DFT results

BaCuAlSi2 in I-4m2, +0.8% uniaxial strain along [001] | r²SCAN | cell volume per atom 19.9 Å3/atom
ordered In$_{0.2}$Al$_{0.8}$N in Imm2, No. 44, biaxially strained by -1% in the (001) plane | r²SCAN | theoretical E$_{gap}$ 2.68 eV; vs experimental value: In0.2Al0.8N (alloy, P63mc): band gap = 4.44 eV (film, in the basal plane, 300 K, spectroscopic ellipsometry)